C6H4Cl2CuN2 (P21/c): theory against experiment

### Volume
| source | value | notes |
|---|---|---|
| r²SCAN+rVV10 | 13.03 Å³/atom | calculated |
| expt. | 13.67 Å³/atom | 298 K, diffraction |
| expt. | 13.65 Å³/atom | 298 K, diffraction |